Calculated properties

Within WC, hexagonal CoMoN2 [P63/mmc, No. 194] is found to have a DOS near E_F (about ±0.2 eV) of 0.699 states/eV per atom, a spin polarization near E_F of -76.97 % and a maximum spin magnetic moment on a single atom of 2.379 Bohr magnetons. monoclinic SrBaO4 [C2/m, No. 12] was studied in PBEsol, where its electron effective mass m* equals 0.58 m₀. Within HSE06, chalcopyrite MgSiP2 [I-42d] (-1% uniaxial strain along [110]) is found to have a calculated band gap of 2.04 eV. In the lab, unstrained MgSiP2 (chalcopyrite, I-42d) shows a band gap of 2.34 eV (UV-vis-NIR transmittance). rhombohedral PbGe3 [R-3m, No. 166] was studied in r2SCAN, where its DOS near E_F (about ±0.2 eV) equals 0.110 states/eV per atom. WMoSi2C4 [P3m1] (+2% uniaxial strain along [0001]) was studied in r2SCAN, where its wavenumber of the lowest-lying optical phonon at the Brillouin zone centre (negative if imaginary) equals 74.18 1/cm. Within rVV10, AuAsS [Cm] is found to have a V/N of 22.0 Å^3/atom. Within r²SCAN+D3(BJ)-ATM, orthorhombic VRuPtAu [Pmmm, No. 47] (+3% biaxial (100) strain at constant perpendicular cell length) (remark: doubtful) is found to have a DOS near E_F (about ±0.2 eV) of 0.782 states/eV per atom, a mean Fermi velocity ⟨v_F⟩ of 2.993 10⁵ m/s, a spin polarization near E_F of 79.70 %, a maximum spin magnetic moment on a single atom of 1.880 Bohr magnetons, a strain energy per atom of 35.81 meV/atom and an avg. in-plane stress (+ = tension) of 11.77 GPa. hexagonal SrHgSi [P63/mmc, No. 194] was studied in PBEsol (remark: without LO-TO splitting), where its top zone-centre optical mode equals 267 1/cm. Within HSE06, tetragonal Sn5C4Ge [I-4, No. 82] is found to have an electron effective mass m* of 0.07 m₀. Within optB88-vdW, rhombohedral MgMoCl6 [R-3, No. 148] is found to have a DOS near E_F (about ±0.2 eV) of 0.568 states/eV per atom, a spin polarization near E_F of 100 % and a maximum spin magnetic moment on a single atom of 1.705 Bohr magnetons. TiCu5 [Cmmm] was studied in r²SCAN+SOC, where its DOS near E_F (about ±0.2 eV) equals 0.701 states/eV per atom. 4Hb-TaS2 [P63/mmc, No. 194] ((11-20)-plane biaxial strain: -1.5%) was studied in rVV10 (remark: without LO-TO splitting), where its top zone-centre optical mode equals 382 1/cm. In experiments on unstrained TaS2 (2H, P63/mmc), the highest zone-centre phonon is 400 cm⁻¹ (Raman spectroscopy).